Simulation summary

Task: estimate the revTPSS result for W₃Fe (Fm-3m, No. 225) (remark: not the ground state).
Answer: formation energy 0.17 eV per atom

Task: estimate the r2SCAN result for MgHgSi₂Sb₄ (I-4, No. 82).
Answer: formation energy 0.00 eV per atom

Experiment gives unstrained LiO (P63/mmc) an optical gap of 3.0 eV (powder, 295 K, UV/Vis diffuse reflectance).
Q: What does HSE06 give for dilithium peroxide (P-62m, No. 189) (uniaxial strain ∥ [1-100]: +3%)?
A: The calculated smallest direct gap is 5.085 eV.

Experimentally, GaSe (phase not stated) has a formation enthalpy of -158.99 kJ/mol (298 K).
Q: What does r²SCAN+D3(BJ) give for gamma-gallium monoselenide?
A: The formation energy is -0.68 eV per atom.